Simulation summary

formula, symmetry, case, method, remark, result, observed
tantalum niobium carbide Ta2NbC3, P-3m1, -, r2SCAN meta-GGA, -, lattice constant a 3.159 Å; lattice parameter c 15.49 Å, -
Sc4Sn3, I-43d, -, r2SCAN meta-GGA, -, lattice constant a 8.757 Å, -
rutile VO2, P42/mnm, "Sc substituting for V, 1 in 8", r2SCAN meta-GGA, -, lattice constant a 4.548 Å; lattice parameter c 2.891 Å; average bond length at the dopant site (6 nearest neighbors) 2.074 Å; relative variation of the volume per atom 2.554 %, -
SnGe3O8, P2/m, -, r2SCAN meta-GGA, -, lattice constant a 4.483 Å; lattice parameter b 2.958 Å; lattice parameter c 9.024 Å, -
HfGeSiN4, Cm, -, r2SCAN meta-GGA, -, lattice constant a 10.02 Å; lattice parameter b 5.952 Å; lattice parameter c 6.119 Å, -
palladium niobium selenide PdNb2Se6, C2/m, -, r2SCAN+rVV10, -, lattice constant a 12.60 Å; lattice parameter b 3.386 Å; lattice parameter c 10.47 Å; mass density 6.365 g/cm^3; average nearest-neighbor distance 2.528 Å; lattice parameter β (conventional cell) 116.5 degrees, -
GaGe2Bi, -, "(110) slab, about 8 Å thick", DFT (PBEsol), -, lattice constant a 7.396 Å; lattice parameter b 7.396 Å; average nearest-neighbor distance 2.531 Å; vertical height h between the lowest and highest atoms 7.273 Å, -
CuIn2S2Se2, C2, "bromine-on-selenium substitution, 1 in 10", r2SCAN meta-GGA, -, lattice constant a 7.771 Å; lattice parameter b 11.44 Å; lattice parameter c 5.528 Å; average bond length at the dopant site (3 nearest neighbors) 2.779 Å; relative variation of the volume per atom 1.192 %, -
barium cadmium selenide Ba2CdSe3, Pnma, -, r2SCAN meta-GGA, -, lattice constant a 9.313 Å; lattice parameter b 4.527 Å; lattice parameter c 18.05 Å, "a = 9.225, b = 4.482, c = 17.871 Å (on the paper's own axes)"
Ag2HgGeTe4, I-42m, -, r2SCAN meta-GGA, -, lattice constant a 6.376 Å; lattice parameter c 12.71 Å; mass density 6.424 g/cm^3; average nearest-neighbor distance 2.695 Å; shortest interatomic distance d_min 2.628 Å, -
InGaBAs3, P1, "iron-on-gallium substitution (site 2 of 2), 1 in 4", r2SCAN meta-GGA, -, lattice constant a 3.817 Å; lattice parameter b 6.778 Å; lattice parameter c 10.35 Å; average bond length at the dopant site (4 nearest neighbors) 2.386 Å; relative variation of the volume per atom -1.585 %, -
Ga3AlPSb3, Amm2, "selenium-on-antimony substitution (next to 4 Ga), 1 in 12", r2SCAN meta-GGA, -, lattice constant a 4.185 Å; lattice parameter b 8.549 Å; lattice parameter c 11.81 Å; average bond length at the dopant site (4 nearest neighbors) 2.566 Å; relative variation of the volume per atom -0.755 %, -
InGa5As4Sb2, Pmm2, -, r2SCAN meta-GGA, -, lattice constant a 4.169 Å; lattice parameter b 4.170 Å; lattice parameter c 17.70 Å, -
Ba2AgO6I, R-3, "tellurium-on-iodine substitution, 1 in 4", r2SCAN meta-GGA, -, lattice constant a 5.988 Å; lattice parameter c 14.51 Å; average bond length at the dopant site (6 nearest neighbors) 1.942 Å; relative variation of the volume per atom -1.392 %, -
LaLuO3, R-3, -, r2SCAN meta-GGA, -, lattice constant a 5.901 Å; lattice parameter c 15.47 Å; mass density 7.730 g/cm^3; average nearest-neighbor distance 2.242 Å; average bond length from Lu to its 6 closest atoms 2.253 Å, -
Y2NbIr3 intermetallic, P63/mmc, "hafnium-on-niobium substitution, 1 in 6", r2SCAN meta-GGA, -, lattice constant a 5.624 Å; lattice parameter c 8.247 Å; average bond length at the dopant site (6 nearest neighbors) 2.703 Å; relative variation of the volume per atom 0.478 %, -
BaAu2SiSe4, I222, "gallium-on-silicon substitution, 1 in 4", r2SCAN meta-GGA, -, lattice constant a 6.766 Å; lattice parameter b 7.678 Å; lattice parameter c 8.419 Å; average bond length at the dopant site (4 nearest neighbors) 2.418 Å; relative variation of the volume per atom -1.845 %, -
Co5Pd3, I4/mmm, "Zn substituting for Co (next to 8 Co and 4 Pd), 1 in 20", DFT (PBEsol), -, lattice constant a 5.177 Å; lattice parameter c 7.323 Å; average bond length at the dopant site (12 nearest neighbors) 2.648 Å; relative variation of the volume per atom 0.666 %, -
Sr5Si2As, Fmmm, "Sb substituting for As, 1 in 4", r2SCAN meta-GGA, -, lattice constant a 11.54 Å; lattice parameter b 11.55 Å; lattice parameter c 15.42 Å; average bond length at the dopant site (10 nearest neighbors) 3.560 Å; relative variation of the volume per atom 1.419 %, -
Bi4P3Se, Pm, -, DFT (PBEsol), doubtful, lattice constant a 7.237 Å; lattice parameter c 7.391 Å, -
Ca2CuO3 (dicalcium cuprate), Immm, "sodium-on-calcium substitution, 1 in 10", r2SCAN meta-GGA, -, lattice constant a 3.257 Å; lattice parameter b 3.766 Å; lattice parameter c 12.04 Å; average bond length at the dopant site (7 nearest neighbors) 2.517 Å; relative variation of the volume per atom -0.639 %, -
CuAu-ordered copper indium disulfide, P-4m2, "antimony-on-indium substitution, 1 in 8", r2SCAN meta-GGA, -, lattice constant a 3.953 Å; lattice parameter c 5.504 Å; average bond length at the dopant site (4 nearest neighbors) 2.653 Å; relative variation of the volume per atom 1.343 %, -
V2O5 (divanadium pentoxide), P-1, -, rVV10, -, lattice constant a 4.282 Å; lattice parameter b 6.621 Å; lattice parameter c 6.724 Å, -
indium scandium oxide InScO2, Ima2, -, HSE06 hybrid DFT, -, lattice constant a 6.015 Å; lattice parameter b 8.343 Å; lattice parameter c 5.426 Å; mass density 4.678 g/cm^3; average nearest-neighbor distance 2.100 Å; average bond length from In to its 3 closest atoms 2.444 Å, -